Computed values

We ran GW (G0W0 from r2SCAN) on orthorhombic CuNbRb2Te4 (space group Fddd, orthorhombic) (start: r²SCAN) and found that its calculated band-gap energy is 1.4 eV.

We ran HSE06 hybrid DFT on orthorhombic BaH3Na (space group Pnma, orthorhombic) and found that its calculated lowest direct bandgap is 3.73 eV, its volumetric mass density is 3.26 g/cm3 and its formation energy with respect to competing phases is 26 meV per atom.

Measurements on Bi3(TeO6)(BO3) (P63) find a volume of 13.97 Å³/atom (293 K, diffraction). When Bi3(TeO6)(BO3) (space group P63) is calculated with HSE06 hybrid DFT, the volume is 14 Å³ per atom.

When cubic InLa4S3 (space group Pm-3m, cubic) is calculated with r2SCAN meta-GGA, the line resistivity at 8 nm linewidth and 300 K (square cross-section, r2SCAN) is 50.0 μΩ·cm.